Simulation summary

* Lu2MgZrS6 in C2/m: r2SCAN meta-GGA magnetic moment per atom 0.00 μB per atom
* indium orthovanadate-I, (110) facet: r2SCAN+rVV10 electron affinity at the semilocal level 3.76 eV, ionisation energy I at the semilocal level 7.10 eV
* PbCd15Ge8Si8P32 in #81, (201) facet: r2SCAN meta-GGA (remark: may be polar) surface energy γ 0.82 J/m2
* Co2Mn3Te in #63: r2SCAN meta-GGA B0 99 GPa
* Cd3Pd2 in #213: r2SCAN+rVV10 magnetic moment per atom 0.00 μB per atom
* CdMg2TeSe2 in #31: r2SCAN+rVV10 shear modulus of elasticity 16 GPa, E 42 GPa
* Al2Ni8O11 in #164: r2SCAN+U mean atomic volume 9.6 Å3/atom
* MoO3 in R3c, (02-21) surface: r2SCAN+U surface energy γ 0.59 J/m2
* Sr7Sn23Sb2O32 in P1, (210) surface: r2SCAN meta-GGA surface energy γ 0.39 J/m2
* TaAlCsSi2N5 in #143: r2SCAN+rVV10 magnetic moment per atom 0.00 μB per atom
* Ba2MgTeO6 in R-3m: HSE06 hybrid DFT computed minimum direct band gap 4.89 eV
* Hf2CuSi2PSe in P4/nmm: r2SCAN+rVV10 mean atomic volume 16.2 Å3/atom
* TaZnLaSrO6 in #4: a hybrid's calculation of manganese's light (HSE06 ΔSCF on r2SCAN+U's structure, scaled to measurement) Eem(Mn²⁺) 1.59 eV
* Sn6Bi4La2O21 in #122: r2SCAN meta-GGA mean atomic volume 13.9 Å3/atom
* Fe4CoSb4 in I4/m: r2SCAN meta-GGA weighted surface energy of the Wulff shape 0.49 J/m2, fraction of the Wulff shape covered by the predominant {hkl} family 77 %, Wulff shape flatness 1, elongation of the equilibrium crystal habit 2.75, equilibrium morphology sphericity 0.78, energy of formation of a 5 nm nanocrystal 0.166 eV/atom
* BeZnP4 in P21/c: r2SCAN meta-GGA B0 86 GPa
* V4Ga3CuO16 in #10: r2SCAN+U magnetic moment per atom 0.00 μB per atom
* (CO2)(TeF6)2 in C2/m: r2SCAN meta-GGA clamped-ion permittivity ε∞ computed with the r2SCAN functional 1.99
* MgNb8Ge4C6 in P2/m: r2SCAN meta-GGA mean atomic volume 14.7 Å3/atom
* RbCsSe2 in #189: r2SCAN+rVV10 ΔEf -1.12 eV/atom
* NiCo7 in #225, (111) facet, slab: large: RPBE RPBE adsorption energy of H2O -0.10 eV, RPBE adsorption energy of NH3 -0.44 eV, DFT-RPBE adsorption energy of H2O relative to that of NH3 0.34 eV
* NbTa3S6 in #182: r2SCAN+rVV10 mean atomic volume 18.2 Å3/atom
* Mo3Nb2O14 in #8: r2SCAN+rVV10 magnetic moment per atom 0.00 μB per atom
* TaSeBr in C2/m, no spin: vdW-DF-cx crystal density 8.18 g/cm³, DOS at EF 0.292 per eV per atom